Calculated properties

When rock-salt InN (Fm-3m) is calculated with PET-OMat-S (machine-learned potential), the mean atomic volume is 13.1 Å3/atom. As measured, InN (P63mc) has a volume of 15.39 Å³/atom (diffraction).
When Cd6HgSeTe6 (Cm) is calculated with Stillinger-Weber (force field), the mean atomic volume is 33.0 Å3/atom.
When MoTa (Cmmm) is calculated with DFT-LDA, the mean atomic volume is 16.0 Å3/atom.
We ran DFT (PBE) on BiAgS₂ (R-3m) and found that its mean atomic volume is 22.6 Å3/atom. In the lab, BiAgS2 (P-3m1) shows a volume of 22.79 Å³/atom (diffraction).
We ran non-SCC DFTB (tight binding) on SiC (P3m1) and found that its mean atomic volume is 10.5 Å3/atom. In experiments on SiC (R3m), the volume is 10.36 Å³/atom (diffraction).
We ran MACE-MPA-0 (machine-learned potential) on Cu3ZnO4 (Cmmm) and found that its mean atomic volume is 9.8 Å3/atom.
When HgCuAs (P4/nmm) is calculated with DFT (PBE), the mean atomic volume is 19.0 Å3/atom.
When Ta₂O₅ (I4/mmm) (under 6 GPa pressure) is calculated with DFT (PBE), the mean atomic volume is 18.5 Å3/atom. In experiments on Ta2O5 (Pmmm) at ambient pressure, the volume is 12.73 Å³/atom (diffraction).
We ran DFT (PBE) on AlIn₆Sb₂As₅ (Cm) and found that its mean atomic volume is 30.8 Å3/atom.
When NbTiC₂ (P4/mmm) is calculated with DFT (PBE), the mean atomic volume is 10.8 Å3/atom.
We ran SevenNet-l3i5+D3(BJ) (machine-learned potential) on ordered MoS₁.₇₅Se₀.₂₅ (P3m1) and found that its mean atomic volume is 17.7 Å3/atom.
When Ca2ScNbO6 (Pmm2) is calculated with DFT (PBE), the mean atomic volume is 13.7 Å3/atom.
We ran DFT (PBE) on MoK₃Br₆ (Fm-3m) and found that its mean atomic volume is 37.1 Å3/atom.
We ran optB88-vdW on IrSi₂ (Fm-3m) and found that its mean atomic volume is 16.0 Å3/atom.
When La2NiO4 (Cmce) is calculated with SevenNet-l3i5 (machine-learned potential) (remark: not the ground state), the mean atomic volume is 13.9 Å3/atom. Experimentally, it has a volume of 13.39 Å³/atom (diffraction).
We ran LAK on Al₂Ta₅C₃ (R-3m) and found that its mean atomic volume is 13.9 Å3/atom.